Computed values

Al2S3 [I41md] / r2SCAN / harmonic average of the effective mass of holes over crystal directions 0.867 m_0 / modulus of rigidity (Hill average) 22.26 GPa / Young's modulus (Voigt–Reuss–Hill average) 55.03 GPa / C11 88.14 GPa / C12 12.17 GPa
HfSnPtTe6 [P3m1] / r²SCAN+D3(BJ) / cell volume per atom 29.4 Å³ per atom
auricupride (AuCu3) / EAM (force field) / cell volume per atom 13.2 Å³ per atom [measured: volume = 13.08 Å³/atom (diffraction)]
Sc3InAlN5 [R3m], (10-10)-plane biaxial strain: -0.75% / PET-MAD-S 1.6 (machine-learned potential) / E_strained − E_unstrained 1.736 meV per atom / average in-plane stress (σxx + σyy)/2 (tensile > 0) -3.470 GPa
KNaCdSnS4 [C2] / PBEsol / average electron effective mass 0.28 m_0
Ti5SSe5Te4 [P3m1] / r²SCAN+D3(BJ) / D_calc 5.513 g/cm3 / mean distance to the closest neighbouring atom 2.601 Å / lattice parameter a 3.609 Å / c-axis lattice parameter 31.43 Å / mean bond length between the Ti site and its 6 nearest neighbours 2.623 Å
CuPtF6 [P-1] / HISS / largest on-site spin moment 0.882 μ_B
Zr3NiO [Cmcm], +0.5% [100] uniaxial strain / r2SCAN / lattice parameter a 3.352 Å / unit-cell parameter b 10.93 Å / c-axis lattice parameter 8.778 Å / D_calc 7.197 g/cm3 / mean distance to the closest neighbouring atom 2.369 Å / minimum distance from Ni to its nearest neighbors 2.652 Å
Sr2AuSb [Fm-3m] / WC / E_form -0.94 eV per atom
Mn3IrRhSe8 [Cm], under an applied pressure of 4 GPa / HSE06 (remark: not the ground state) / theoretical VBM–CBM gap 0.00 eV
CoPt5Zn4 [P4/mmm] / PBEsol / total magnetic moment per atom 0.24 μB per atom
Li2Ta2Se3S [P3m1] / HSE06 / theoretical smallest direct gap 1.715 eV
Pb5SSe4 [C2/m], (001)-plane biaxial strain: +2% / LAK / theoretical VBM–CBM gap 0.83 eV
MgTi4Ag2Zn [R-3m] / PBEsol+SOC / DOS within ~0.2 eV of EF 0.963 states/eV per atom / largest on-site spin moment 0.822 μ_B / magnitude of the largest atomic orbital magnetic moment 0.014 μ_B
CaPt6B2 [P6/mmm], under an applied pressure of 4.5 GPa / r²SCAN+SOC / DOS within ~0.2 eV of EF 0.286 states/eV per atom
kyanite (Al2SiO5) [P-1], +3% [010] uniaxial strain / PBEsol / cell volume per atom 9.4 Å³ per atom [measured: unstrained Al2SiO5 (P-1): volume = 9.19 Å³/atom (diffraction)]